* Ni2AuIn2 intermetallic (space group P3m1), at 4 GPa: DFT (PBEsol) density of states within about 0.2 eV of the Fermi energy 0.501 states/eV per atom
* Al8Ni2Rh4IrAg (space group Imm2): optB86b-vdW (remark: doubtful: it includes the strain energy of another functional's geometry) formation energy per atom -0.8 eV atom⁻¹
* Ca5Pb4Al (space group P4/mmm): DFT (PBEsol) bulk modulus K 39 GPa
* WAlO4 (space group Cmmm): r²SCAN+rVV10 density of states within about 0.2 eV of the Fermi energy 0.156 states/eV per atom
* Hf2SSeTe2 (space group Pmm2), at 0.5 GPa: DFT (r2SCAN) length of lattice vector a 3.812 Å, b lattice parameter 12.19 Å, lattice parameter c 7.421 Å, crystallographic density Dx 6.966 g/cm^3, mean NN distance 2.618 Å, minimum distance from Se to its nearest neighbors 2.513 Å
* Bi2TmO4Cl (space group P4/mmm): DFT (r2SCAN) volume 17 Å³/atom [experiment: volume = 16.29 Å³/atom (diffraction)]
* CuAuLi8 intermetallic (space group I4_1/a), +1% biaxial strain in the (001) plane: optPBE-vdW calculated band gap 0.0 eV
* ZnSiO3 (space group R32), -1.5% biaxial strain in the (0001) plane: SevenNet-l3i5 (machine-learned potential) volume 9 Å³/atom [experiment: unstrained ZnSiO3 (C2/c): volume = 11.05 Å³/atom (diffraction)]
* lanthanum lutetium aluminum oxide (LaLuAl2O6) (space group P4/mmm), at 3 GPa: TPSS volume 10 Å³/atom
* Cu6PbWS8 (space group F-43m): SG4 calculated band gap 0.0 eV
* Co4Ni intermetallic (space group Immm), +0.8% biaxial strain in the (100) plane: BEEF-vdW net magnetic moment μ 1.5 μB per atom
* KIrSe2 (space group P-3m1), on the lattice of KIrS2: DFT (r2SCAN) bulk modulus K 115 GPa
* Sr3BaSeTe3 (space group Amm2), -2% biaxial strain in the (010) plane: hybrid DFT (HSE06) volume 36 Å³/atom
* niobium telluride (Nb5Te4) (space group I4/m), +3% uniaxial strain along [001], other dimensions held: PET-OMat-S (machine-learned potential) energy relative to the unstrained structure 3.613 meV per atom, σ (uniaxial, tension positive) 1.639 GPa
* Fe4P5O13 (space group P-1): mBEEF (remark: not the ground state) highest spin magnetic moment among all atomic sites 4.115 Bohr magnetons
* AlMo3C2 MAX phase: AM05 density of states within about 0.4 eV of the Fermi energy 0.717 states/eV per atom
* Al2Ga2S5Se (space group C2), -1.5% biaxial strain in the (001) plane: DFT (r2SCAN) calculated direct gap Eg,dir 1.645 eV
* Zr8V intermetallic (space group I4/mmm), +1.5% biaxial strain in the (001) plane: DFT (PBEsol) volume 21 Å³/atom
* Sr3In3Ge2TaO14 (space group P321): SevenNet-0+D3(BJ) (machine-learned potential) bulk modulus K 88 GPa
* magnesium gallium sulfide (Mg2Ga2S5) (space group P-3m1), +2% biaxial strain in the (0001) plane: HSE06+D3 volume 21 Å³/atom
* Ti2Au2AlGa intermetallic (space group P-4m2): HSEsol+SOC bulk modulus K 145 GPa
* CaMg3La2Ni4 (space group C222), on the lattice of CaMg3La2Pt4: DFT (r2SCAN) mean NN distance 2.716 Å, average nearest-neighbor distance at the 9-coordinate Ni site 2.962 Å
* C10H8As3O6Nb (space group C2): r²SCAN+D3(BJ) volume 14 Å³/atom
* Fr5BrClI3 (space group P1), Cm order with 42% unlike pairs: PET-MAD-S 1.6 (machine-learned potential) volume 55 Å³/atom
* Gd2Pd6In intermetallic (space group P-3m1), +1.5% uniaxial strain along [0001]: DFT (PBEsol) length of lattice vector a 5.634 Å, lattice parameter c 6.093 Å, crystallographic density Dx 10.59 g/cm^3, mean NN distance 2.679 Å, minimum distance from Gd to its nearest neighbors 2.929 Å, first-shell Gd bond distance (max.) 3.515 Å
* C8H24Cl2CuN4O8 (space group P-1): r²SCAN+D3(BJ) net magnetic moment μ 0.0 μB per atom
* NiPd2Fe intermetallic (space group P4/mmm), -1% biaxial strain in the (001) plane: optB88-vdW+SOC density of states within about 0.2 eV of the Fermi energy 0.914 states/eV per atom, highest spin magnetic moment among all atomic sites 3.079 Bohr magnetons, largest single-atom μ_orb (magnitude) 0.071 Bohr magnetons
* orthorhombic BaSi2 (space group Pnma), at 2 GPa: PET-OMat-S (machine-learned potential) volume 28 Å³/atom [experiment: BaSi2 (Pnma) at ambient pressure: volume = 29.03 Å³/atom (diffraction)]
* ScMn5 (space group P6/mmm), on the lattice of ScCo5: DFT (PBEsol) mean NN distance 2.415 Å, avg. 1NN shell distance (Mn site) 2.367 Å
* Rh4CuAl3 intermetallic (space group R-3m), +1% uniaxial strain along [1-100]: optB88-vdW density of states within about 0.2 eV of the Fermi energy 0.361 states/eV per atom
* Co7Ir intermetallic (space group P4/mmm): PBEsol+DMFT largest persistent d-electron local moment in the paramagnet 1.289 Bohr magnetons, largest instantaneous d-shell moment m_inst 1.764 Bohr magnetons, quasiparticle mass enhancement 3.488
* HfCuPb intermetallic (space group Pnma), +2% biaxial strain in the (100) plane, other dimensions held: DFT (r2SCAN) density of states within about 0.4 eV of the Fermi energy 0.499 states/eV per atom, energy relative to the unstrained structure 9.279 meV per atom, mean in-plane stress σ∥ (positive = tensile) 3.846 GPa